DD-r2SCANH with spin-orbit coupling predicts that PbFCl-type lanthanum fluoride selenide (P4/nmm) has a theoretical band gap of 2.4 eV. In experiments on LaSeF (P4/nmm), the band gap is 2.3 eV (powder, diffuse reflectance).
hybrid DFT (HSE06) predicts that SnKCsI$_{6}$ (I-4) has a theoretical band gap of 1.3 eV.
DD-r2SCANH with spin-orbit coupling predicts that ZrAgIO$_{6}$ (P312) has a theoretical band gap of 3.3 eV.
DFT (r2SCAN) predicts that Ni$_{6}$Ce$_{6}$P$_{17}$ (I-43m) has a theoretical band gap of 0.0 eV.
hybrid DFT (HSE06) gives Cd$_{2}$P$_{3}$I (C2/c) a theoretical band gap of 1.8 eV. Experiment gives it a band gap of 1.74 eV (powder).
r2SCANh gives Y$_{3}$Pb$_{4}$F$_{17}$ (R-3) a theoretical band gap of 6.4 eV.
r2SCAN+U gives V4NF5 (C2) a theoretical band gap of 1.0 eV.
hybrid DFT (HSE06) gives AuRbBr$_{3}$ (C2/m) a theoretical band gap of 0.8 eV.